## TaW3CN3 in Pmm2, on the lattice of VW3CN3
r2SCAN results
λ: 0.683
conduction-electron mean free path at 300 K: 5.688 nm

## CaScSb in P4/nmm
HSE06 results
elastic constant C33: 104.5 GPa
elastic constant C44: 32.92 GPa
Poisson's ratio (Hill): 0.216
aggregate compressional wave velocity VP: 4.899 km/s
transverse acoustic velocity vT in polycrystalline form: 2.949 km/s
ΘD (elastic): 323.1 K

## NaIrSe2 in P-3m1
RPA@r²SCAN results
formation enthalpy: -0.7 eV atom⁻¹

## LaIr in R-3m
HSEsol results
V/N: 30 Å³/atom

## ordered Ti3Te1.5Se0.5 in Amm2
r²SCAN+D3(BJ) results
average distance from Se to its 5 nearest neighbors: 2.618 Å

## Ta3Si4 in I4/mmm
PET-OMat-S (machine-learned potential) results
bulk modulus B0: 174 GPa

## WZr3Se4Te4 in P3m1
SCAN+rVV10 results
V/N: 27 Å³/atom

## Ta3NbTi2C6 in P3m1
HISS results
D(E) averaged from about 0.4 eV below to about 0.4 eV above EF: 0.225 states/eV per atom

## Ni3Sn in I4/mmm
optB88-vdW results
V/N: 13 Å³/atom
experiment: Ni3Sn (Fm-3m): volume 13.37 Å³/atom (diffraction)

## InAl2PAs2 in I-4m2, -3% strain applied along the [110] axis
LDA results
V/N: 23 Å³/atom

## VPb2Br6 in C2/m, in the VPb2I6 lattice
LDA+U results
highest spin moment of any atom: 2.710 Bohr magnetons

## AlP in P42/mnm
RPA@r²SCAN results
formation enthalpy: -0.7 eV atom⁻¹
experiment: AlP (F-43m): formation enthalpy -39.8 kcal/mol, or -0.863 eV/atom (298 K)